When O_{N} in Zr3AlN2 (P6_3/mmc, #194) (1 of 12 replaced) is calculated with r²SCAN, the energy of substitution is -1.6 eV.

We ran HSE06 on Au_{Be} in beta-BeO (1 of 32 replaced) and found that its computed maximum gap around the Fermi energy is 3.819 eV, its computed energy of the lowest unoccupied state relative to the highest occupied state is 1.917 eV, its net spin magnetization integrated over the cell is 1 μ_B and its maximum local spin moment is 0.486 μ_B. Experimentally, undoped BeO (wurtzite, P63mc) has a band gap of 10.6 eV.

When ordered Rb2S0.5Se0.5(11-20) surface (R-3m, #166) (d_slab = 11.0 Å) is calculated with HSE06, the computed minimum vertical band gap is 2.358 eV.

When MgLa2MnO6(11-20) surface (R-3, #148) (d_slab = 11.0 Å) is calculated with r²SCAN, the E_vac − E_CBM is 4.1 eV.

When Cd_{Sn} in Rh3Sn (I4/mmm, #139) (1 of 8 replaced) is calculated with PBEsol, the energy of substitution is 1.3 eV.

When Zn3SSeTe(100) surface (Imm2, #44) (d_slab = 8.1 Å) is calculated with r²SCAN, the ionisation energy is 5.5 eV.

When Zn_{Ga} in LaPd2Ga (R-3m, #166) (1 of 8 replaced) is calculated with PBEsol, the average DOS within approximately ±0.4 eV of the Fermi level is 0.536 states/eV per atom.

When Fe_{Ru} in RuSn2 (I4/mcm, #140) (1 of 8 replaced) is calculated with optPBE-vdW, the average DOS within approximately ±0.4 eV of the Fermi level is 0.646 states/eV per atom, the spin polarisation near the Fermi level is -10.26 %, the net spin magnetization integrated over the cell is 2.417 μ_B and the maximum local spin moment is 2.182 μ_B.

We ran r²SCAN on a neutral I vacancy (site 2 of 2) in InGeI3 (Cmcm) (30-atom cell) and found that its computed maximum gap around the Fermi energy is 1.698 eV and its computed energy of the lowest unoccupied state relative to the highest occupied state is 0.000 eV.

We ran HISS on VZn8 (I4/mmm, #139) and found that its atomic volume is 15 Å³ per atom.

When the (100) surface of Cs3AgF4 (Immm) (10.1 Å film) is calculated with r2SCAN+rVV10, the E_vac − E_CBM is 1.4 eV.

When Ru2Si(001) surface (C2/m, #12) (d_slab = 16.2 Å) is calculated with PBEsol, the average DOS within approximately ±0.2 eV of the Fermi level is 0.712 states/eV per atom.